Task: estimate the DFT (PBEsol) result for HgCd2Te3 (space group Pmn21).
Answer: atomic volume 34.3 Å³/atom

Task: estimate the r2SCAN meta-GGA result for TaW2ReP4 (space group P-6m2).
Answer: atomic volume 14.7 Å³/atom

Q: What does r2SCAN+rVV10 give for As1 F6 Ni1 Rb1 (space group P3)?
A: The atomic volume is 16.4 Å³/atom.

Task: estimate the PET-OMAD-S (machine-learned potential) result for Al5 N2 P3 (space group R3m) (-2.4% uniaxial strain along [11-20]).
Answer: atomic volume 15.9 Å³/atom

Q: What does r2SCAN meta-GGA give for rubidium vanadium fluoride (Rb$_2$VF$_4$) (space group I4/mmm) (-0.5% biaxial strain in the (001) plane)?
A: The atomic volume is 17.0 Å³/atom.

Q: What does DFT-LDA give for magnesium lanthanum zirconium oxide (MgLa$_2$ZrO$_6$) (space group R-3)?
A: The atomic volume is 12.7 Å³/atom.

Q: What does r2SCAN+SOC give for gallium nitride (Ga$_2$N) (space group R-3m)?
A: The atomic volume is 12.4 Å³/atom.

Q: What does DFT (PBEsol) give for AuPd$_3$ intermetallic (space group Pmm2)?
A: The atomic volume is 15.2 Å³/atom.

Q: What does DFT (PBEsol) give for Mo$_4$Cu$_3$Pt intermetallic (space group Cmm2)?
A: The atomic volume is 13.8 Å³/atom.

Measurements on V2O3 (R-3c) find a volume of 9.86 Å³/atom (diffraction).
Task: estimate the vdW-DF3-opt2 result for divanadium trioxide (space group Immm).
Answer: atomic volume 9.8 Å³/atom

Q: What does r2SCAN meta-GGA give for Ba1 Ca1 S2 Se2 Sr2 (space group P2/m)?
A: The atomic volume is 29.7 Å³/atom.

Task: estimate the r2SCAN meta-GGA result for lanthanum yttrium oxide (La$_3$YO) (space group Pm-3m) (at 0.5 GPa).
Answer: atomic volume 27.8 Å³/atom

Experimentally, Li3As (P63/mmc) has a volume of 16.27 Å³/atom (diffraction).
Q: What does HSE06 hybrid DFT give for Li3As (space group Fm-3m)?
A: The atomic volume is 14.1 Å³/atom.

Task: estimate the DFT-LDA result for Al5 As6 In2 Sb1 (space group R3m).
Answer: atomic volume 24.5 Å³/atom

In the lab, unstrained BP (F-43m) shows a volume of 11.68 Å³/atom (diffraction).
Task: estimate the HSE06 hybrid DFT result for cubic boron monophosphide (+2% uniaxial strain along [110]).
Answer: atomic volume 11.7 Å³/atom

Task: estimate the PET-OMat-S (machine-learned potential) result for CrFeCoSn (space group F-43m).
Answer: atomic volume 13.3 Å³/atom

Task: estimate the HSE06 hybrid DFT result for In$_3$Sc$_2$Os intermetallic (space group P4/mmm).
Answer: atomic volume 22.1 Å³/atom

Task: estimate the DFT (PBEsol) result for LaCoPt$_2$Al$_2$ intermetallic (space group Cccm).
Answer: atomic volume 16.9 Å³/atom

Q: What does r2SCAN meta-GGA give for Ta$_2$CuAl intermetallic (space group I4/mmm)?
A: The atomic volume is 15.6 Å³/atom.

Q: What does r2SCAN meta-GGA give for calcium magnesium germanide (CaMgGe) (space group P4/nmm)?
A: The atomic volume is 23.6 Å³/atom.

Task: estimate the HISS result for Ga3 Rh3 Ti3 V2 W1 (space group Imm2).
Answer: atomic volume 14.4 Å³/atom

In the lab, unstrained LaCuO2 (R-3m) shows a volume of 18.10 Å³/atom (diffraction).
Q: What does r2SCAN+D3(BJ)-ATM+SOC give for delafossite LaCuO2 (space group R-3m) (+2.4% biaxial strain in the (0001) plane)?
A: The atomic volume is 18.5 Å³/atom.

Q: What does r2SCAN+SOC give for Ge1 La2 Ru2 Si1 (space group P4mm)?
A: The atomic volume is 21.9 Å³/atom.

Q: What does HSE06 hybrid DFT give for ordered Ba$_{0.25}$Ca$_{0.75}$Sn$_2$ (space group R32)?
A: The atomic volume is 33.5 Å³/atom.

Measurements on unstrained MgTe (P63mc) find a volume of 33.00 Å³/atom (diffraction).
Q: What does DFT (PBEsol) give for MgTe (space group F-43m) (+1.6% uniaxial strain along [001])?
A: The atomic volume is 33.5 Å³/atom.

Task: estimate the HSE06 hybrid DFT result for Ge3 Mo1 Si1 Ti1 (space group C2) (-1.5% biaxial strain in the (010) plane).
Answer: atomic volume 14.7 Å³/atom

Q: What does DFT (PBEsol) give for manganese germanide (Mn$_5$Ge) (space group Cmmm) (remark: doubtful)?
A: The atomic volume is 11.1 Å³/atom.

Q: What does optB86b-vdW give for zinc metatitanate (space group Cmc2$_1$) (+1.5% uniaxial strain along [010])?
A: The atomic volume is 10.8 Å³/atom.

As measured, Cs2SiP2 (Ibam) has a volume of 32.66 Å³/atom (diffraction).
Q: What does MACE-MPA-0+D3(BJ) (machine-learned potential) give for Cs2SiP2 (space group Ibam)?
A: The atomic volume is 31.3 Å³/atom.

Task: estimate the PET-OMat-S (machine-learned potential) result for HfTa2N (space group P4/nmm).
Answer: atomic volume 15.2 Å³/atom

Task: estimate the r2SCAN+SOC result for CsRb3Tl2In2Te4 (space group Pm).
Answer: atomic volume 42.9 Å³/atom

Task: estimate the DFT (PBEsol) result for YSc2InN4 (space group P4/mmm) (+2% biaxial strain in the (001) plane).
Answer: atomic volume 12.7 Å³/atom